Computed values

Crystal	Space group	Case	Theory	Remark	Result	expt.
L12 VPt3	-	+2% axial strain in the [111] direction	MEAM (force field)	-	volume per atom 14.5 Å^3/atom	unstrained VPt3 (Pm-3m): volume 14.49 Å³/atom (diffraction)
CsRbBr4	C2/m	-	WC	doubtful: it includes the strain energy of another functional's geometry	enthalpy of mixing ΔH_mix from the C2/m end members CsBr2 and RbBr2 2.150 meV atom⁻¹	-
SrSnSeTe	No. 25	-	r2SCAN	-	calculated band gap 0.56 eV	-
TeSeO6	No. 34	-	PBEsol	-	highest Gamma-point phonon wavenumber of the calculated cell 739.3 1/cm; enthalpy of mixing ΔH_mix from the Pnna end members TeO3 and SeO3 5.228 meV atom⁻¹; hole effective mass mh* harmonically averaged over directions 2.273 m_0	-
Ba2ScAsS6	No. 225	-	SevenNet-0 (machine-learned potential)	-	E_f -1.28 eV per atom	-
LaAgZnAs2	No. 156	-	LDA	-	calculated band gap 0.26 eV	-
FeCo4Zn3	No. 123	-	MACE-MPA-0 (machine-learned potential)	-	compression modulus 164 GPa	-
TiMoGe2Si2	No. 38	-1% axial strain in the [001] direction	r2SCAN	-	longest Si bond length in the first coordination shell 2.714 Å; average transverse strain 0.235 %	-
Cu2SiSe3	No. 36	-	PBEsol	-	compression modulus 75 GPa	-
NbCrN	P4/nmm	+2% uniaxial strain along [001]	r2SCAN	-	average transverse strain -0.321 %	-
CoInSb	No. 216	-	LDA	-	electronic DOS in a window of about ±0.2 eV centered on the Fermi energy 0.604 states/eV per atom; mean Fermi speed 5.179 10⁵ m/s	-
TaWSi2	No. 38	-	PBEsol	-	Poisson's ratio (Voigt–Reuss–Hill average) 0.313; polycrystalline longitudinal elastic wave velocity vl 5.348 km s⁻¹; polycrystalline shear wave velocity 2.788 km s⁻¹; Debye temperature (elastic) 380.3 K	-
Zn2Cd3In2S8	No. 22	-	PET-OMAD-S (machine-learned potential)	-	volume per atom 23.5 Å^3/atom	-
BeZnS2	No. 115	-	PBEsol	-	E_f -0.93 eV per atom	-
CsRbOsO2F4	Cm	+3% biaxial strain in the (001) plane	PBEsol	doubtful	average ε∞ 2.646; n∞ (orientational average) 1.627	-
Lu2O2Te	No. 164	-0.5% isotropic strain within the (10-10) plane	HSE06	-	calculated minimum vertical band gap 1.155 eV; E(ε) − E(0) 0.609 meV atom⁻¹; ⟨σ∥⟩ (tension positive) -1.095 GPa	-
CaPdNiP2	I-4m2	+3.6% uniaxial strain along [001], other dimensions held	LDA	-	calculated band gap 0.00 eV	-
Mn2N (dimanganese nitride)	No. 58	-	PET-OMat-S (machine-learned potential)	-	min. optical phonon freq. at Γ (imag. as negative) 153.5 1/cm	-
K2MoBr6	No. 148	-	PBEsol+SOC	-	magnetic moment 0.22 μB per atom	-
CaInAlTe4	No. 125	-	PBEsol	-	compression modulus 28 GPa	-
Ir3InAl2	No. 123	cell parameters taken from Ni3InAl2	r2SCAN	-	electronic DOS in a window of about ±0.2 eV centered on the Fermi energy 0.221 states/eV per atom; direction-averaged ωp 4.816 eV; in-plane Drude plasma frequency 5.027 eV; intraband plasma energy for polarisation parallel to the c axis 4.365 eV; directionally averaged resistivity–mean free path product 19.65 10⁻¹⁶ Ω m²; product of resistivity and electron mean free path in the ab plane 18.33 10⁻¹⁶ Ω m²	-
AgZrTa	No. 67	-	HSE06	doubtful: it includes the strain energy of another functional's geometry	E_f 0.08 eV per atom	-
ScIr2Al3	P6/mmm	on the lattice of YIr2Al3	LDA (VWN)	-	electronic DOS in a window of about ±0.2 eV centered on the Fermi energy 0.586 states/eV per atom	-
ZrPtS3Te	P3m1	-	HSE06+D3(BJ)	-	volume per atom 21.3 Å^3/atom	-
In (indium)	No. 63	-	PBEsol	doubtful: the k-mesh, or the interpolation on it, may be too coarse	electronic DOS in a window of about ±0.2 eV centered on the Fermi energy 0.469 states/eV per atom	-
SrMg2Se3	No. 71	-	r2SCAN	-	density 4.285 g/cc; mean nearest-neighbour distance 2.757 Å; unit-cell edge length a 4.016 Å; b lattice parameter 5.920 Å; lattice parameter c 12.16 Å; average Sr-site bond length (6 nearest neighbors) 3.007 Å	-
TaPd6Zn	No. 123	-	MS-B86bl	-	E_f -0.50 eV per atom	-
CaMg2Bi2	No. 164	-	r2SCAN	-	E_f -0.70 eV per atom	-
YPd	No. 63	-	vdW-DF	-	volume per atom 23.3 Å^3/atom	-
TmBi2O4Br	P4/mmm	-0.75% biaxial strain in the (001) plane	r2SCAN	-	volume per atom 17.1 Å^3/atom	unstrained TmBi2O4Br (P4/mmm): volume 16.95 Å³/atom (diffraction)
RbLiMgSe2	No. 119	-	HSE06	-	volume per atom 26.4 Å^3/atom	-
MoRh2Cu	I4/mmm	-	PBEsol+DMFT	-	largest long-lived d-shell local moment in the paramagnetic state 0.122 μ_B; instantaneous d-shell moment (maximum over sites) 1.781 μ_B; ratio of the quasiparticle effective mass to the band mass 1.146	-